DFT results

DFT-LDA gives gamma AlTi (at 10 GPa) (remark: without LO-TO splitting) a highest-frequency Γ mode without LO–TO splitting of 362 cm^-1.

GGA-PBEsol predicts that hexagonal WC [P-6m2] (remark: without LO-TO splitting) has a highest-frequency Γ mode without LO–TO splitting of 620 cm^-1.

PET-OMAD-S (machine-learned potential) gives orthorhombic CuAl2 intermetallic [Cmcm, orthorhombic] (remark: without LO-TO splitting) a highest-frequency Γ mode without LO–TO splitting of 345 cm^-1.

MACE-MPA-0 (machine-learned potential) gives tetragonal CuIr intermetallic [P4/mmm, tetragonal] (remark: without LO-TO splitting) a highest-frequency Γ mode without LO–TO splitting of 209 cm^-1.

r²SCAN gives alpha-Sn (remark: without LO-TO splitting) a highest-frequency Γ mode without LO–TO splitting of 189 cm^-1. In the lab, Sn (alpha (diamond cubic), Fd-3m) shows a highest zone-centre phonon of 196.7 cm⁻¹ (film, 300 K, Raman mapping).

GFN1-xTB (tight binding) gives α-Ti (-2.4% biaxial strain in the (0001) plane) (remark: without LO-TO splitting) a highest-frequency Γ mode without LO–TO splitting of 304 cm^-1.

r²SCAN predicts that tetragonal Ta2RuCu intermetallic [I4/mmm, tetragonal] (remark: without LO-TO splitting) has a highest-frequency Γ mode without LO–TO splitting of 223 cm^-1.

LDA+U predicts that rhombohedral ordered Mg0.5Zn0.5O [R-3m, rhombohedral] (remark: without LO-TO splitting) has a highest-frequency Γ mode without LO–TO splitting of 577 cm^-1.

EAM (force field) gives rhombohedral W4Ti intermetallic [R-3m, rhombohedral] (remark: without LO-TO splitting) a highest-frequency Γ mode without LO–TO splitting of 303 cm^-1.

GGA-PBEsol gives wurtzite ZnTe (-1.2% biaxial strain in the (0001) plane) (remark: without LO-TO splitting) a highest-frequency Γ mode without LO–TO splitting of 189 cm^-1. Experiment gives unstrained ZnTe (F-43m) a highest zone-centre phonon of 176.8 cm⁻¹ (inelastic neutron scattering at room temperature).

GGA-PBEsol predicts that L12 Pd3La [Pm-3m, cubic] (-1.2% biaxial strain in the (001) plane) (remark: without LO-TO splitting) has a highest-frequency Γ mode without LO–TO splitting of 165 cm^-1.

GGA-PBEsol predicts that monoclinic AlGa2P2N [Cm, monoclinic] (remark: without LO-TO splitting) has a highest-frequency Γ mode without LO–TO splitting of 661 cm^-1.

MACE-MPA-0 (machine-learned potential) gives Ti2CuAl [P4/mmm] (remark: without LO-TO splitting) a highest-frequency Γ mode without LO–TO splitting of 318 cm^-1.

GGA-PBEsol predicts that β-NaN3 (remark: without LO-TO splitting) has a highest-frequency Γ mode without LO–TO splitting of 2251 cm^-1.

GGA-PBEsol predicts that hexagonal La2O2S [P-3m1] (+4.5% biaxial strain in the (0001) plane) (remark: without LO-TO splitting) has a highest-frequency Γ mode without LO–TO splitting of 431 cm^-1.

PET-OMat-S (machine-learned potential) predicts that tetragonal Bi2YO4F [P4/mmm, tetragonal] (remark: without LO-TO splitting) has a highest-frequency Γ mode without LO–TO splitting of 541 cm^-1.

GGA-PBEsol predicts that α-CoNaO2 (remark: without LO-TO splitting) has a highest-frequency Γ mode without LO–TO splitting of 578 cm^-1. In experiments on CoNaO2 (R-3m), the highest zone-centre phonon is 586 cm⁻¹ (powder, Raman scattering).

MACE-MPA-0 (machine-learned potential) gives tetragonal Ti2Cd intermetallic [I4/mmm, tetragonal] (-0.8% biaxial strain in the (001) plane) (remark: without LO-TO splitting) a highest-frequency Γ mode without LO–TO splitting of 266 cm^-1.

PET-MAD-S 1.6 (machine-learned potential) gives Nb2Mo [P-3m1] (remark: without LO-TO splitting) a highest-frequency Γ mode without LO–TO splitting of 169 cm^-1.

GGA-PBEsol predicts that rhombohedral GaBAs2 [R3m, rhombohedral] (remark: without LO-TO splitting) has a highest-frequency Γ mode without LO–TO splitting of 639 cm^-1.

GGA-PBEsol gives CaCN2 [R-3m] (remark: without LO-TO splitting) a highest-frequency Γ mode without LO–TO splitting of 2085 cm^-1. When it is measured, the highest zone-centre phonon is 2031 cm⁻¹ (powder, IR absorption).

PET-OMat-S+D3(BJ) (machine-learned potential) predicts that tetragonal yttrium indium nitride (YInN2) [P-4m2, tetragonal] (remark: without LO-TO splitting) has a highest-frequency Γ mode without LO–TO splitting of 558 cm^-1.

GGA-PBE gives BeTe [F-43m] (remark: without LO-TO splitting) a highest-frequency Γ mode without LO–TO splitting of 461 cm^-1. In the lab, BeTe (F-43m) shows a highest zone-centre phonon of 461 cm⁻¹ (film, Raman scattering).

PET-OMAD-S (machine-learned potential) gives cubic ordered GaSb0.25As0.75 [P-43m, cubic] (remark: without LO-TO splitting) a highest-frequency Γ mode without LO–TO splitting of 245 cm^-1.